Computed values

compound; space group; case; measured; method; remark; result
Li₂GdIn; Fm3̄m; -; -; PBEsol; doubtful: the average over energy may be far from the value at the Fermi level itself, and can even change the other way; "density of states within about 0.2 eV of the Fermi level 0.355 states/eV per atom; mean Fermi velocity 2.402 10⁵ m/s; spin polarisation near the Fermi level -36.30 %"
MnFeCoIn; F4̄3m; -; -; PBEsol; -; calculated band gap 0.00 eV
KSbSe₂; P2/c; -4.5% biaxial strain in the (100) plane; -; PET-MAD-S 1.6 (machine-learned potential); without LO-TO splitting; highest zone-center phonon frequency 221 cm⁻¹
B27 TiSi; -; -; -; PET-OMAD-S (machine-learned potential); -; lowest optical phonon at the zone centre (negative if imaginary) 171.5 cm⁻¹
InAlS₃; Cm; -1% uniaxial strain along [010]; -; PBE+D3(BJ); -; "lattice constant a 6.313 Å; lattice constant b 3.638 Å; lattice constant c 8.952 Å; density 3.844 g/cm³; mean distance to the nearest neighbour 2.394 Å; shortest distance from In to its first shell of neighbours 2.460 Å"
PdFe; R-3m; on the lattice of NiFe; unstrained PdFe (CuAuI type, P4/mmm): ordered moment = 2.85 μB (for Fe); WC; -; "density of states within about 0.2 eV of the Fermi level 1.015 states/eV per atom; mean Fermi velocity 3.799 10⁵ m/s; spin polarisation near the Fermi level -1.62 %; largest spin moment on one atom 2.448 μB"
Ta2Nb5C7; C2/m; -; -; PBEsol; -; density of states within about 0.4 eV of the Fermi level 0.348 states/eV per atom
ZrP₂; Pnma; -1% uniaxial strain along [010]; unstrained ZrP2 (Pnma): volume = 16.69 Å³/atom (diffraction); MACE-MPA-0 (machine-learned potential); -; volume 16.1 Å³ per atom
Zn₂SbI; P6̄m2; at 0.5 GPa; -; r2SCAN; -; volume 25.4 Å³ per atom
SnCO₄; I4̄; -; -; LDA; -; calculated smallest direct gap 3.100 eV
cadmoselite (CdSe); -; +3% uniaxial strain along [0001]; -; PBE; -; lowest optical phonon at the zone centre (negative if imaginary) 33.05 cm⁻¹
HgCdSeTe; R3m; -; -; RPBE; -; calculated band gap 0.00 eV
Ag7Cd; Cmmm; +2% biaxial strain in the (010) plane; -; PBEsol; -; "density of states within about 0.2 eV of the Fermi level 0.259 states/eV per atom; mean in-plane stress, positive in tension 1.593 GPa"
PtPdGe₂; P2₁/m; -3% uniaxial strain along [010]; -; PBEsol; -; "density of states within about 0.2 eV of the Fermi level 0.257 states/eV per atom; energy relative to the unstrained cell 4.026 meV/atom; uniaxial stress, positive in tension -2.434 GPa"
GeSi₂N₄; Pm; +2% biaxial strain in the (001) plane; -; PET-MAD-S 1.6 (machine-learned potential); -; "energy relative to the unstrained cell 11.65 meV/atom; mean in-plane stress, positive in tension 8.240 GPa"
Ruddlesden-Popper Sr₂HfO₄; I4/mmm; at 4 GPa; -; PBE; -; "elastic constant C33 259.1 GPa; elastic constant C44 63.05 GPa"